At the r2SCAN+D3(BJ) level, AsGaGeS in P3m1 (remark: doubtful) shows a mean electron effective mass of 0.28 electron masses.
According to GGA-PBEsol, Sr2PbSnO6 in P21/c has a static dielectric constant of 19.6.
At the r²SCAN level, BiMn₄Pd₄Sb₃ in P4̄3m shows a bulk modulus of 100 GPa.
At the r²SCAN level, WPd3Cu2 in P4/mmm shows a resistivity at 300 K of 14.8 μΩ cm.
According to TPSS, Cd3Hg2Te5 in R3m (remark: doubtful: the gap is so narrow that the bands may be crossed or inverted) has a calculated band gap of 0.06 eV.
At the vdW-DF-cx level, Cu₃Si in P6₃/mmc shows a density of states within about 0.2 eV of the Fermi level of 0.260 states/eV per atom and an energy relative to the I4/mmm structure of -10.60 meV/atom.
At the WC level, MgO₂Zn in R3m shows a calculated smallest direct gap of 1.722 eV. As measured, MgO2Zn (alloy, P63mc) has a band gap of 4.5 eV (film).
According to r²SCAN, MgO in Cmc2₁ has a density of 2.852 g/cm³, a mean distance to the nearest neighbour of 1.968 Å and a mean distance from Mg to its 4 nearest neighbours of 1.972 Å. In experiments on MgO (periclase, Fm-3m), the density is 3.58 g/cm³ (298 K).